Simulation summary

At the HSE06 hybrid DFT level, cubic CsPbBr3 in Pm-3m (at 1 GPa) shows a calculated band gap of 2.15 eV.
At the DFT-LDA level, AlSrGeH in P3m1 shows a C13 of 26.21 GPa, a C33 of 63.40 GPa, a C44 of 46.42 GPa, a Hill-averaged Poisson ratio of 0.188, an aggregate compressional wave velocity V_P of 5.199 km s⁻¹ and a shear sound speed (polycrystalline) of 3.223 km s⁻¹.
According to PET-MAD-S 1.6 (machine-learned potential), ordered Sn0.4Si0.6 in C2/m (+3.6% shear strain between [001] and [010]) has a strain energy E_s of 4.352 meV per atom and a σ_shear of 1.563 GPa.
According to DFT (PBEsol), In3Ga2ScN6 in Cm has a calculated band gap of 0.82 eV.
At the PET-OMAD-S (machine-learned potential) level, epsilon-Ag3Sn in Pmmn (+1.5% biaxial strain in the (001) plane) shows a V/N of 18.3 Å3/atom. Experimentally, unstrained Ag3Sn (Pmmn) has a volume of 18.49 Å³/atom (diffraction).
According to r2SCAN meta-GGA, a freestanding sheet of Sn3HfS8 (+1% biaxial strain in its plane) has a calculated min. direct gap of 1.335 eV.
At the B3PW91 level, WS2 in P63/mmc (on the lattice of WSe2) shows a calculated band gap of 1.58 eV. Measurements on unstrained WS2 (2H, P63/mmc) find a band gap of 1.35 eV (single crystal, 300 K, indirect, optical absorption).
According to MACE-MPA-0 (machine-learned potential), Pb3S2Se in P-3m1 has a G_H of 23.70 GPa, a polycrystalline Young's modulus (Hill) of 60.94 GPa, a C11 of 77.16 GPa, a C12 of 27.55 GPa, a C13 of 37.32 GPa and a C33 of 67.97 GPa.
At the DFT (PBEsol) level, Ti2CrN3 in P-3m1 shows a calculated band gap of 0.00 eV.
According to MACE-MPA-0 (machine-learned potential), ZnV2Se4 in Fd-3m has an E_form of -0.66 eV/atom.
At the r2SCAN meta-GGA level, GeZr2O6 in Immm shows an average electron effective mass of 0.57 m₀.
At the r2SCAN meta-GGA level, ZrSi4C5 in R3m shows an E_form of -0.20 eV/atom.